Simulation summary

Within r²SCAN, TiPtAl5 (P4/mmm) is found to have a density of states within about 0.2 eV of the Fermi energy of 0.449 states/eV per atom. Ga2S5 (C2/m) was studied in HSE06+D3(BJ), where its m_h* (harmonic average over directions) equals 0.453 m_e, its Hill shear modulus equals 19.19 GPa, its VRH-averaged elastic modulus E equals 46.69 GPa, its highest phonon frequency at q = 0 for the cell used in the calculation equals 433.6 cm^-1 and its ν_VRH equals 0.217. Ag2La2Sr2Se3S3 (Cm) was studied in PET-OMAD-S (machine-learned potential), where its Hill shear modulus equals 16.83 GPa, its VRH-averaged elastic modulus E equals 44.35 GPa, its highest phonon frequency at q = 0 for the cell used in the calculation equals 266.3 cm^-1, its mixing energy relative to SrLaAgSe3 and SrLaAgS3 in the C2/m structure equals 15.29 meV per atom, its ν_VRH equals 0.317 and its isotropic aggregate V_P equals 3.416 km/s. AgAu4Ni (P4/mmm) was studied in r2SCAN+rVV10, where its density of states within about 0.2 eV of the Fermi energy equals 0.437 states/eV per atom. Within GGA-PBEsol, ZnHgCdS3 (Pmm2) (remark: without LO-TO splitting) is found to have an ω_max(Γ) of 314 cm^-1. MgSnF6 (Fm-3m) was studied in optB88-vdW, where its electron effective mass m* equals 0.59 m_e. Within r²SCAN, K2PdS2 (Cmc21) is found to have an electron effective mass m* of 0.80 m_e. Within GGA-PBEsol, BeCa (Pmma) is found to have a density of states within about 0.4 eV of the Fermi energy of 0.763 states/eV per atom and a highest phonon frequency at q = 0 for the cell used in the calculation of 611.5 cm^-1. Within DFT-LDA, Hg5SSeTe3 (R3m) (-1% [0001] uniaxial strain) is found to have an energy relative to the unstrained structure of 0.568 meV per atom and an axial stress under uniaxial loading (tensile positive) of -0.589 GPa. Within GGA-PBEsol, TaHfMo4 (P-3m1) is found to have a calculated E_gap of 0.00 eV. Within r²SCAN, Zn4CdS2Se3 (R3m) is found to have a lowest zone-center optical phonon frequency (negative if imaginary) of 33.14 cm^-1, an average electronic part of the relative permittivity of 6.047 and a polarization-averaged long-wavelength refractive index of 2.459. Within SevenNet-l3i5 (machine-learned potential), Ta4AuIn3 (P4/mmm) is found to have an E_f of 0.10 eV/atom. Within DFT-LDA, MnPt7 (Fm-3m) (remark: not the ground state) is found to have a magnetic moment per atom of 0.61 μ_B/atom. PbBr3 (C2/m) (+1.12% shear strain between [100] and [010]) was studied in evGW0@PBEsol, where its calculated minimum direct band gap equals 3.646 eV. D022 Pt3V (I4/mmm) (biaxially strained by +2% in the (100) plane) was studied in BEEF-vdW, where its magnetic moment per atom equals 0.20 μ_B/atom. Experimentally, unstrained Pt3V (I4/mmm) has a saturation moment per atom of 0.025 μB (4.2 K, high-field magnetization to 150 kOe). Within GGA-PBEsol, Ru2RhAl3 (P4/mmm) (remark: without LO-TO splitting) is found to have an ω_max(Γ) of 372 cm^-1. Ga4PAs2Sb (R3m) was studied in r²SCAN, where its volume equals 23.6 A^3/atom. Ti2Hf2CN3 (P3m1) was studied in SG4, where its volume equals 10.6 A^3/atom. Within HSE12s, Bi2Eu3 (P-3m1) is found to have a volume of 39.9 A^3/atom. Y3IrCu2Al3 (P-62m) was studied in SCAN (remark: doubtful: it includes the strain energy of another functional's geometry), where its E_f equals -0.72 eV/atom. Al2CuSe3I (Cm) (P = 2 GPa) was studied in GGA-PBEsol, where its volume equals 23.6 A^3/atom. TaZr3N (Pm-3m) was studied in SG4, where its E_f equals -0.71 eV/atom. Within HISS+SOC, Cd2NaKAs2 (P4mm) is found to have a volume of 25.9 A^3/atom. AlGa3N2As2 (R3m) (at the lattice parameters of Ga3AlN2P2) was studied in r²SCAN (remark: without LO-TO splitting), where its ω_max(Γ) equals 729 cm^-1.